DFT results

According to HSE06@PBE, ordered W$_{0.5}$Mo$_{0.5}$O$_{3}$ in P2$_{1}$ (-2% biaxial strain in the (001) plane) has a calculated smallest direct gap of 3.160 eV.
According to DFT-PBEsol, Ag$_{2}$PdSn in Pm (-1.5% biaxial strain in the (100) plane, other dimensions held) has a DOS within ~0.2 eV of E$_{F}$ of 0.347 states/eV per atom, an E$_{strained}$ − E$_{unstrained}$ of 6.902 meV atom⁻¹ and an average in-plane stress (tensile positive) of -4.544 GPa.
At the GW (G₀W₀@PBEsol) level, CaCdF$_{4}$ in P4/mmm (+1.6% biaxial strain in the (100) plane) shows a calculated VBM–CBM gap of 6.87 eV.
According to DFT-PBEsol, neodymium oxychloride in Cmme (on the lattice of NdOBr) has a total magnetic moment per atom of 0.00 μ_B/atom.
At the revPBE level, A15 V$_{3}$Au shows a DOS within ~0.2 eV of E$_{F}$ of 1.772 states/eV per atom.
At the vdW-DF-cx+U level, ordered Mg$_{0.5}$Zn$_{0.5}$O in Cmmm (+0.8% biaxial strain in the (001) plane) shows an E$_{strained}$ − E$_{unstrained}$ of 0.519 meV atom⁻¹ and an average in-plane stress (tensile positive) of 1.073 GPa.
According to LDA+U, a freestanding sheet of ZnH$_{2}$O$_{2}$ has an effective mass of electrons of 0.52 m₀.
At the DFT-PBE level, Fe3NiB4 in Pm (+2.4% biaxial strain in the (010) plane) shows an a of 4.089 Å, a lattice parameter b of 2.895 Å, a c-axis lattice parameter of 5.544 Å, a ρ$_{calc}$ of 6.818 g/cm³, an average nearest-neighbor distance of 1.960 Å and a shortest Fe–neighbor distance in the first coordination shell of 2.118 Å.
According to DFT-PBE, CoFe2Ni in Cmmm has a ρ$_{calc}$ of 8.403 g/cm³, an average nearest-neighbor distance of 2.511 Å, an a of 5.104 Å, a lattice parameter b of 7.012 Å, a c-axis lattice parameter of 2.532 Å and an average distance from the Fe site to its 12 nearest neighbors of 2.521 Å.
According to DFT-PBEsol, Mg2Cd3Zn3O8 in P3m1 (+2.4% biaxial strain in the (11-20) plane) (remark: doubtful: the gap is so narrow that the bands may be inverted) has an effective mass of electrons of 0.11 m₀.
At the DFT-PBEsol level, a freestanding sheet of ScSbSe$_{3}$ (remark: doubtful) shows an ionization potential (IP) of 5.03 eV.
According to DFT-PBEsol, Co$_{5}$Ni in P2/m (+0.75% biaxial strain in the (001) plane) has a mean atomic volume of 10.5 A^3/atom.
At the rVV10 level, NbWTe4 in P-6m2 shows a mean atomic volume of 27.3 A^3/atom.
At the MACE-MPA-0 (machine-learned potential) level, ordered Mg$_{0.75}$Zn$_{0.25}$O in Pm-3m shows an E$_{form}$ of -2.49 eV atom⁻¹.
According to r2SCAN+D3(BJ)-ATM, delta′-LiAl$_{3}$ (remark: without LO-TO splitting) has a top zone-centre optical mode of 386 cm⁻¹.
According to LAK, wurtzite BP in P63mc has a mean atomic volume of 11.8 A^3/atom. Experimentally, BP (F-43m) has a volume of 11.68 Å³/atom (diffraction).
At the DFT-PBE level, C54 titanium disilicide in Fddd shows a mean atomic volume of 14.2 A^3/atom. In the lab, TiSi2 (Fddd) shows a volume of 14.14 Å³/atom (diffraction).
At the DFT (r2SCAN) level, Sc2Pd2Pb in P4/mbm (remark: doubtful: it includes the strain energy of another functional's geometry) shows an E$_{form}$ of -0.81 eV atom⁻¹.
According to DFT-PBEsol, Ti$_{2}$P$_{4}$S in P-6m2 has an E$_{form}$ of -0.10 eV atom⁻¹.
At the DFT-PBEsol level, zinc sulfide in P6$_{3}$mc (started as P63mc (form 1)) shows an E$_{form}$ of -0.81 eV atom⁻¹. Experiment gives ZnS (sphalerite, F-43m) a formation enthalpy of -206 kJ/mol, or -1.068 eV/atom (298 K).
According to PET-OMAD-S+D3(BJ) (machine-learned potential), Si5C4Ge in I-4 (-1% biaxial strain in the (001) plane) has a lowest Γ-point phonon frequency excluding acoustic modes (imaginary reported as negative) of 230.2 cm⁻¹.
At the MACE-MPA-0 (machine-learned potential) level, ordered Hg$_{0.5}$Mg$_{0.5}$Se$_{0.5}$Te$_{0.5}$ in R3m shows an E$_{form}$ of -0.49 eV atom⁻¹.
According to GW (G₀W₀@PBE), silica in P6$_{2}$22 (at 10 GPa) has a calculated VBM–CBM gap of 8.64 eV. In the lab, SiO2 (phase not stated) at ambient pressure shows a band gap of 9.0 eV (300 K).
According to SevenNet-l3i5 (machine-learned potential), Zr$_{2}$VN$_{3}$ in Immm has a bulk modulus of 256 GPa.